[r2SCAN] chalcopyrite copper indium sulfide (I4̄2d), biaxially strained by -1% in the (100) plane: energy difference ΔE with respect to the unstrained lattice = 1.001 meV atom⁻¹, average in-plane normal stress (+ tensile, − compressive) = -0.761 GPa
[vdW-DF-cx] BaCo₂Sn₂ (I4/mmm) (remark: doubtful: it includes the strain energy of another functional's geometry): enthalpy of formation = -0.2 eV per atom
[r2SCAN] ScRu6P4 (P-6m2): V/N = 14 Å3/atom
[OFR2] FeB-type titanium monoboride: computed energy band gap = 0.0 eV; vs expt.: band gap = 0 eV (a metal, no gap)
[HSE12s] Cu₇Si (Fm3̄m): computed energy band gap = 0.0 eV
[rSCAN] TaNbWSi₆ (Fmm2): enthalpy of formation = -0.4 eV per atom
[HSE06+BSE] Mg2PN3 (Cmc21), +1% biaxial strain in the (100) plane: Eb (lowest direct exciton) = 0.612 eV, 589 nm refractive index with excitonic contributions included = 2.164
[MS-PBEl] Ga₂AlB₂N₅ (Cm) (remark: doubtful): directional harmonic mean hole mass ⟨1/mh*⟩⁻¹ = 0.809 m_0
[PBEsol] RbNaMg2Sb2 (P4mm) (remark: doubtful): average high-frequency dielectric constant = 8.650, lattice thermal conductivity (κxx + κyy + κzz)/3 at 300 K = 1.284 W/m·K, κ_lat ⊥ c at 300 K = 1.723 W/m·K, c-axis lattice thermal conductivity at 300 K = 0.407 W/m·K, isotopically pure lattice thermal conductivity κ_pure at 300 K, averaged over x, y and z = 1.305 W/m·K, zero-frequency electronic refractive index (directional average) = 2.941
[LDA] NiC₂N₂SeS (Cm), -1.5% [010] uniaxial strain: largest on-site spin moment = 1.232 μB
[r2SCAN+D3(BJ)-ATM] AlGaSe₅ (I4̄), at 1 GPa: frequency of the lowest Γ-point optical mode (negative values denote imaginary frequencies) = 93.90 cm-1, average high-frequency dielectric constant = 9.386, zero-frequency electronic refractive index (directional average) = 3.064, optical birefringence (extraordinary minus ordinary) = -0.702
[r2SCAN] Au₂CdSiSeTe₃ (Cm), cell parameters taken from Ag₂CdSiSeTe₃: mean nearest-neighbour (NN) spacing = 2.560 Å, average distance from the Au site to its 4 nearest neighbors = 2.731 Å
[r2SCAN] Pt4NiHg (P4/mmm) (remark: doubtful): net spin moment = 0.3 μ_B/atom
[PET-MAD-S 1.6 (machine-learned potential)] tantalum monosulfide (R3̄m) (remark: without LO-TO splitting): ω_max(Γ) = 128 cm-1
[mBJ] rubidium azide (R3̄m): computed energy band gap = 6.0 eV
[r2SCAN] CrIr₃ (Pm3̄m), [111] axis strained by +3%, remaining dimensions unchanged: DOS within ~0.2 eV of EF = 0.696 states/eV per atom, ⟨vF⟩ = 5.728 10⁵ m/s, spin polarization P close to the Fermi level = 39.91 %, largest on-site spin moment = 2.525 μB, energy difference ΔE with respect to the unstrained lattice = 23.99 meV atom⁻¹, stress along the uniaxial loading direction (positive for tension) = 17.67 GPa
[PET-OMat-S (machine-learned potential)] Sc₃Ru₂Ga (P4/mmm): enthalpy of formation = -0.6 eV per atom
[PBEsol] Ga7AlN5As3 (P3m1): bulk elastic modulus = 116 GPa
[r2SCAN] V2SiO5 (I41/amd), -4.5% uniaxial strain along [001], other dimensions held (remark: without LO-TO splitting): ω_max(Γ) = 1017 cm-1
[PBEsol] MgCdHg₃S₅ (R3m): enthalpy of formation = -0.5 eV per atom
[r2SCAN] Au₈Sn (I4/mmm), cell parameters taken from Pt₈Sn (remark: without LO-TO splitting): ω_max(Γ) = 181 cm-1
[HSE06] zinc oxide (R3m): V/N = 12 Å3/atom; vs expt.: ZnO (P63mc): volume = 11.90 Å³/atom (293 K, diffraction)
[HSE06] HgAlTlSnBr₄ (Cm): V/N = 34 Å3/atom
[r2SCAN] YCo₂P₂ (I4/mmm), under biaxial strain of -2.4% in the (100) plane, other dimensions fixed: net spin moment = 0.3 μ_B/atom